Computed values

## copper(I) tetracyanoborate (CuBC<sub>4</sub>N<sub>4</sub>) in P-43m, no. 215
HSE06+BSE results
binding energy of the lowest direct exciton: 1.620 eV
energy of the lowest bright exciton: 3.372 eV
refractive index at 589 nm with excitons: 1.925

## PtSi<sub>2</sub> in Fm-3m, no. 225
PBEsol results
bulk modulus: 167 GPa

## Li<sub>6</sub>AsSb in P-6m2, no. 187
PBEsol results
volume: 17.5 Å³ per atom

## MoZrS<sub>4</sub> in Pmmn, no. 59, +2.4% [100] uniaxial strain
r2SCAN+D3(BJ) results
lattice constant a: 3.419 Å
lattice constant b: 12.02 Å
lattice constant c: 5.863 Å
density: 4.349 g/cm³
mean distance to the nearest neighbour: 2.454 Å
shortest distance from Mo to its first shell of neighbours: 2.437 Å

## BaCa2I6 in P-31m
PBEsol results
formation energy: -1.86 eV per atom

## Ge3Se2Te in P21/m
HSE06 results
calculated band gap: 0.68 eV

## lithium zinc orthophosphate (LiZnPO<sub>4</sub>) in I-4, no. 82, +1% [100] uniaxial strain
PBEsol results
volume: 11.9 Å³ per atom
lab value: unstrained LiZnPO4 (Cc): volume 12.02 Å³/atom (diffraction)

## PbSnSSe in P2/m, -1.5% uniaxial strain along [100], other dimensions held
HSE06 results
energy relative to the unstrained cell: 2.540 meV/atom
uniaxial stress, positive in tension: -1.554 GPa

## ZnHg<sub>2</sub>Cd<sub>2</sub>Se<sub>5</sub> in Cm, no. 8
SG4 results
lowest optical phonon at the zone centre (negative if imaginary): 21.74 cm⁻¹

## Al<sub>2</sub>PdNiTa<sub>2</sub> in C2/m, no. 12
PBEsol results
elastic Debye temperature: 444.2 K

## SrPdSn2Si in I4mm
PET-OMat-S (machine-learned potential) results
shear modulus (Hill average): 23.02 GPa
Young's modulus (Hill average): 61.49 GPa
elastic constant C11: 79.20 GPa
elastic constant C12: 49.22 GPa
elastic constant C13: 53.54 GPa
elastic constant C33: 92.39 GPa

## TlLaSe<sub>2</sub> in P6<sub>3</sub>/mmc, no. 194
PET-OMAD-S (machine-learned potential) results
bulk modulus: 36 GPa